First-principles data

With DFT (PBEsol), we obtain for AgAlTe2 (space group I-42d) a GH of 17.59 GPa, an E_Hill of 47.25 GPa, a C11 of 66.19 GPa, a C12 of 42.24 GPa and a C13 of 42.94 GPa.

Experimentally, unstrained Be (hcp, P63/mmc) has a = 2.28 Å and a density of 1.86 g/cm³. Calculations on beryllium (space group P63/mmc) (-2.4% [0001] uniaxial strain) with DFT (PBEsol) yield an a of 2.256 Å, a c-axis lattice parameter of 3.479 Å, a density of 1.952 g/cm^3, a ⟨dNN⟩ of 2.173 Å, a d_min(Be–first shell) of 2.173 Å and a longest Be–neighbour distance in the first coordination sphere of 2.256 Å.

When unstrained TaCo3 (Pm-3m) is measured, the volume is 12.36 Å³/atom (diffraction). Calculations on L12 TaCo3 (space group Pm-3m) (+2% uniaxial strain along [001]) with DFT (PBE) yield a cell volume per atom of 12.1 Å³/atom.

With AM05, we obtain for wurtzite boron phosphide a mh* (harmonic average over directions) of 0.361 m₀.

With PBEsol+D3, we obtain for Nowotny–Juza CdLiAs (remark: doubtful: the gap is so narrow that the bands may be crossed or inverted) a computed minimum direct band gap of 0.122 eV.

With DFT (PBEsol), we obtain for half-Heusler NiScSb (space group F-43m) (-1.2% [001] uniaxial strain) a total energy per atom referenced to zero strain of 1.656 meV/atom and a σ_uniaxial (tensile > 0) of -2.352 GPa.

Calculations on CaGeN2 (space group R-3m) with GLLB-SC yield an electron band mass of 0.38 m₀.

With HSE06@PBE, we obtain for MgZnSSe (space group Pmm2) a computed minimum direct band gap of 3.099 eV.